Simulation summary

At the r2SCAN+D3(BJ)-ATM level, Hg3ZnS3Te [R3m] shows an atomic volume of 26.1 Å3/atom. According to HISS, LiNbO2 [P63/mmc] has a calculated lowest direct bandgap of 2.749 eV. According to PBEsol, Mg2Cd2HgSeTe4 [Cm] has a calculated lowest direct bandgap of 0.752 eV. At the HSE06 level, tin selenide [P21/m] (at 1.5 gigapascals) shows an atomic volume of 29.2 Å3/atom. Experimentally, SnSe (Fm-3m) at ambient pressure has a volume of 27.27 Å³/atom (diffraction). According to PBEsol, In2Te [Cmcm] (-1% biaxial strain parallel to (100)) has a calculated band gap of 0.00 eV. According to r2SCAN+SOC, InGa2PSb2 [P3m1] (at 4 gigapascals) has a density of states N(E) averaged over approximately E_F ± 0.2 eV of 0.065 states/eV per atom. According to PBEsol+D3(BJ), CaCu2Al3 [P6/mmm] (remark: doubtful: it includes the strain energy of another functional's geometry) has a formation enthalpy of -0.31 eV per atom. At the evGW@r2SCAN level, In3AlAs2Sb2 [Pmm2] (+1% axial strain in the [010] direction) shows a calculated lowest direct bandgap of 0.509 eV. According to PBEsol, CdTl2Cl2 [I4/mmm] has an atomic volume of 34.0 Å3/atom. At the LDA+SOC level, NiRh2 [Immm] (in the unit cell of IrRh2) shows a density of states N(E) averaged over approximately E_F ± 0.2 eV of 2.075 states/eV per atom and a largest single-site spin moment (m_max) of 0.019 μ_B. At the HSE06 level, ZnAl2SnN4 [Pm] shows a formation enthalpy of -0.66 eV per atom. At the r2SCAN level, NbMoSi2 [P3m1] (in the unit cell of NbMoAs2) (remark: doubtful) shows a room-temperature resistivity of 96.5 micro-ohm cm.